When MgAl₂O₄ (magnesium aluminium oxide) in Cmm2 is calculated with HSE06 hybrid DFT, the calculated energy band gap is 6.77 eV.
When K₈Sr₈PbSn₇HCl₃₈F in P1 is calculated with HSE06 hybrid DFT, the calculated band gap including spin-orbit coupling is 3.55 eV.
We ran the study of adsorption in BEEF-vdW (on RPBE's structures) on the (010) surface of ZrGaGe2 in Cmcm (slab: large) and found that its BEEF-vdW error estimate for E_ads(H) is 0.08 eV, its BEEF-vdW ensemble standard deviation of the OH adsorption energy is 0.15 eV and its standard deviation of E_ads(H) − E_ads(OH) over the BEEF-vdW ensemble is 0.09 eV.
We ran r2SCAN+rVV10 on Bi₂Pt₂AuTe₄ in P3̄m1 and found that its bulk modulus B0 is 63 GPa.
We ran an estimate of Ce³⁺'s light (PBEsol ΔSCF and a learned potential's force constants) on γ-dicalcium germanate and found that its estimated Ce³⁺ Stokes shift is 0.42 eV and its predicted full width at half maximum of each of the two Ce³⁺ emission sub-bands at room temperature is 272 meV.
When Cu24As7PoS31Cl in Cm is calculated with r2SCANh, the average volume per atom is 18.4 Å^3/atom.
We ran r2SCAN meta-GGA on the (1 0 0) face of TaNi₂Ru in Ama2 (spin-paired calculation) and found that its work function Φ is 4.86 eV.
We ran r2SCAN+U on FeTi₃O₈ in Immm and found that its modulus of rigidity (G) is 98 GPa and its E-modulus is 254 GPa.
We ran DFT (PBEsol) on LuAlO3 in Pnma and found that its bulk modulus B0 is 212 GPa.
We ran HSEsol on KBa₁₆Ag₁₅Sb₁₅P in P6̄m2 and found that its average volume per atom is 30.7 Å^3/atom.
We ran rev-vdW-DF2 on TiSe₃ (titanium triselenide) in Pcca and found that its mass density is 5.37 g/cm3, its energy relative to competing phases is 28 meV per atom and its total density of states (TDOS) at EF is 0.21 per eV per atom.
We ran r2SCAN+rVV10 on VF₄ (vanadium(IV) fluoride) in P2₁/c and found that its average volume per atom is 12.1 Å^3/atom. Experimentally, it has a volume of 12.83 Å³/atom (diffraction).
We ran HSE06 hybrid DFT on LuHfTaO₆ in P2₁/c and found that its formation energy from the elements is -3.42 eV per atom.
We ran r2SCAN+rVV10 on In₇AsP₆ in Cmc2₁ and found that its mass density is 4.88 g/cm3, its energy relative to competing phases is 7 meV per atom and its cohesive energy is 3.41 eV per atom.
We ran r2SCAN meta-GGA on NaAg₂O₄ in I4₁/a (remark: the magnetic order is undecided) and found that its site magnetic moment (max.) is 0.20 μ_B, its μ_0M_s is 0.12 T, its magnitude of the spin polarization at the Fermi level is 100 % and its magnetic energy difference ΔE = E_other − EFM (lowest-energy other order) is 3 meV per magnetic atom.
When TaNbO₄ in C2/m is calculated with r2SCAN meta-GGA, the mass density is 6.90 g/cm3, the energy relative to competing phases is 58 meV per atom and the cohesive energy is 7.11 eV per atom.
We ran a learned potential, on slabs that it relaxed and DFT didn't on Li2Co2Ga3 in I4/mmm and found that its weighted surface energy ⟨γ⟩ from the Wulff construction (slabs optimised with an ML potential, not with DFT) is 0.79 J/m^2, its fractional contribution of the dominant facet family to the Wulff surface area, using MLFF-relaxed rather than DFT-relaxed slabs is 54 %, its Wulff shape flatness (MLIP-relaxed slabs, no DFT relaxation) is 2.51, its elongation of the Wulff polyhedron based on surface slabs relaxed by a machine-learned force field instead of DFT is 1 and its sphericity Ψ of the Wulff construction from slabs optimized with a machine-learned interatomic potential and not with DFT is 0.77.
When the (310) surface of YVRu2 in Fm-3m is calculated with r2SCAN meta-GGA, the work function Φ is 3.25 eV.
When Nd₂Si₃O₉ in P6₃/mcm is calculated with HSE06 with spin-orbit coupling where it matters, at 300 K (remark: without spin-orbit coupling), the m*_DOS,e (HSE06) is 0.62 m0.
When Cs₄PdTe₂Br₂ in Cmmm is calculated with DD-r2SCANH with spin-orbit coupling, the smallest vertical gap relative to the band gap Eg, both from DD-r2SCANH is 0.88 eV.
When Fe₃Co₄Al in Im3̄m is calculated with r2SCAN, from the Fermi surface, the mean intraband plasma frequency is 5.30 eV.
We ran r2SCAN meta-GGA on Ag₃BiCu₃O₈ in C2/m and found that its formation energy from the elements is -0.54 eV per atom.
When MnGa(PO₄)₂ in P1̄ is calculated with r2SCAN+U, the average volume per atom is 10.6 Å^3/atom.
We ran r2SCAN+rVV10 on the (1 0 2) face of Ca₁₂Mg₆Sb₄As₂S₉ in C2/m and found that its valence band maximum below the vacuum level is 3.83 eV.
When the (1 1 1̄) face of Bi₃B₄Br₅ in P1 is calculated with r2SCAN+rVV10 (remark: perhaps lowered by a distortion), the specific surface energy is 0.26 J/m^2.
We ran r2SCAN meta-GGA on the (001) surface of Co2SiP in P21/m (no spin) and found that its work function Φ is 5.01 eV.
We ran r2SCAN meta-GGA on BiGe₂₄Si₁₁O₇₁F in P1 and found that its formation energy from the elements is -2.10 eV per atom.
We ran r2SCAN+rVV10 on Sr5As2Te2 in Cmcm and found that its formation energy from the elements is -1.61 eV per atom.
We ran r2SCAN meta-GGA on Zr2Ir in I4/mcm and found that its modulus of rigidity (G) is 34 GPa and its E-modulus is 93 GPa.
When Zn₂InO₂(BO₃) in Pbam is calculated with HSE06 hybrid DFT, the calculated smallest valence-to-conduction band separation at the same k-point is 3.98 eV.
When RuPt in P4/mmm is calculated with r2SCAN meta-GGA, the net magnetic moment μ is 0.00 μB/atom.
When interstitial H in TaRhGe in F4̄3m is calculated with r2SCAN meta-GGA (remark: in a cell of 12 atoms, may include the filling of a band), the binding energy of a single interstitial H atom is -1.70 eV.